Within r²SCAN, intermetallic TiCoNi₂ (space group Amm2, orthorhombic) is found to have an elongation of the equilibrium shape of 1, a flatness of the equilibrium shape of 1.04, a mean surface energy of the equilibrium shape of 2.59 J/m², a formation energy of a 5 nm particle of -0.114 eV per atom and a sphericity of the equilibrium shape of 0.96.
Within r²SCAN, a (112)-oriented surface of Pt₈Te (platinum telluride) (space group I4/mmm, tetragonal) is found to have a surface energy of 0.99 J/m2.
Within PBE0, Mg₈Sc₁₅VO₃₂ (magnesium scandium vanadium oxide) (space group R3̄m, rhombohedral) (remark: the magnetic order is undecided) is found to have a largest atomic moment of 1.55 μB and a magnetisation of 0.04 T.
The (100) surface of Bi2Pt2O7 (space group Fd-3m) was studied in r²SCAN, where its surface energy equals 1.14 J/m2.
V_Ag× in AgAsS (space group Pnma, orthorhombic) was studied in r²SCAN, where its change of the net moment by a vacancy equals 0.00 μB.
A (310)-oriented surface of PbGe₇ (lead germanide) (space group P4̄3m, cubic) was studied in LDA, where its work function equals 4.39 eV.
YBrF₂ (space group P2₁/m, monoclinic) was studied in r²SCAN, where its density equals 5.03 g/cm³, its energy above competing phases equals 33 meV/atom and its cohesive energy equals 5.48 eV/atom.
Within HSE06, Zr₆ON₅ (space group P6₃/mcm, hexagonal) is found to have a theoretical band gap of 0.00 eV.
Within r²SCAN, W (210) (space group Pm3̄n, cubic) is found to have a work function of 4.45 eV. Experiment gives W (Im-3m) a work function of 4.34 eV ((210) face, 298 K, field emission).
Within HSE06, Na₂CdGeS₄ (space group Pmn2₁, orthorhombic) is found to have a formation energy of -0.88 eV/atom.
Within r²SCAN, Ca₃LaP₃ (calcium lanthanum phosphide) (space group P2₁3, cubic) is found to have a volume of 24.7 Å³/atom.
Within r²SCAN, Zr₆GaTe₂ (zirconium gallium telluride) (space group P6̄2m, hexagonal) is found to have a theoretical band gap of 0.00 eV.
Within r²SCAN, SiPN₃ (space group Cc, monoclinic) is found to have a theoretical band gap of 4.89 eV.
Within r²SCAN, LaAuTe₂ (lanthanum gold telluride) (space group Pbcm, orthorhombic) is found to have a magnetic moment of 0.00 μB/atom.
Within r2SCAN+rVV10, BaEr₂Te₄ (barium erbium telluride) (space group Pnma, orthorhombic) (anion: Te) is found to have an energy of hydrolysis to H2Te of -0.73 eV per H₂O.
Within HSE06, Ti₄SnO₁₀ (titanium tin oxide) (space group P1̄, triclinic) is found to have a theoretical band gap of 3.52 eV.
intermetallic MnRh₃₆Sn₂₃ (space group R3, rhombohedral) (no spin) was studied in r²SCAN, where its density equals 10.17 g/cm³, its cohesive energy equals 4.86 eV/atom and its states at Fermi level equals 0.638 per eV per atom.
Sr₂CaAlO₄F (110) (space group Fmmm, orthorhombic) was studied in r²SCAN, where its surface energy equals 1.20 J/m2.
Within r²SCAN, VMo₃B₄ (vanadium molybdenum boride) (space group Amm2, orthorhombic) is found to have a volume of 10.0 Å³/atom.
Within r²SCAN, intermetallic ScNiZn (space group Cmcm, orthorhombic) is found to have a volume of 15.2 Å³/atom.
Within G₀W₀@r2SCAN, DyHI₂ (space group P6₃/mmc, hexagonal) (start: r²SCAN) (remark: 4f levels left out) is found to have a least direct gap by G0W0 from r2SCAN of 4.70 eV and an excess of the least direct gap over the band gap by G0W0 from r2SCAN of 0.26 eV.
V_Hf× in HfGe (hafnium germanide) (space group Pnma, orthorhombic) was studied in r²SCAN, where its energy of a vacancy of the least electronegative element equals 2.62 eV and its change of the net moment by a vacancy equals 0.00 μB.
Naᵢ in BiTaO₄ (bismuth tantalum oxide) (space group P1̄, triclinic) was studied in the study of a defect (r2SCAN, against HSE06's band edges), where its defect's formation energy in mid-gap, under the growth that favours it equals 1.36 eV and its interstitial's formation energy in mid-gap, from its element equals -0.88 eV.
Within r²SCAN, Y₄GaN₃ (yttrium gallium nitride) (space group P6₃/mmc, hexagonal) is found to have a shear modulus of 84 GPa and a Young's modulus of 206 GPa.
A (0001)-oriented surface of Hf₂Nb₂C₃ (hafnium niobium carbide) (space group R3̄m, rhombohedral) was studied in GGA-PBEsol, where its surface energy equals 2.57 J/m2.
The (100) surface of Li3La2(BO3)3 (space group P21/c) was studied in r²SCAN, where its ionization potential equals 5.09 eV.
Within HSE06, AlSbI₆ (space group P2₁/m, monoclinic) is found to have a theoretical band gap of 2.26 eV.
Within r2SCAN0, Ba₇CdAl₁₆O₃₂ (barium cadmium aluminum oxide) (space group P1, triclinic) is found to have a theoretical band gap of 6.07 eV.
orthorhombic PbCl₂ was studied in r2SCAN+rVV10, where its formation energy equals -1.46 eV/atom. As measured, it has a formation enthalpy of -359.6 kJ/mol (PbCl2 structure).
Within r2SCAN+rVV10, Ba4As2I (space group R-3m) is found to have a formation energy of -1.46 eV/atom.
RaF2 (space group Fm-3m) was studied in r²SCAN, where its volume equals 21.8 Å³/atom. As measured, it has a volume of 21.52 Å³/atom (diffraction).
V₆OsSi (vanadium osmium silicide) (space group Pm3̄, cubic) was studied in r²SCAN, where its density equals 8.28 g/cm³, its energy above competing phases equals 28 meV/atom, its cohesive energy equals 5.54 eV/atom and its states at Fermi level equals 0.72 per eV per atom.